2H-SiC (P6_3mc), -1.5% uniaxial strain parallel to [0001]; WC (remark: without LO-TO splitting); highest zone-center phonon frequency: 847 cm-1; vs experiment: unstrained SiC (3C (zinc blende), F-43m): highest zone-centre phonon = 797.5 cm⁻¹ (292 K, FTIR reflectance)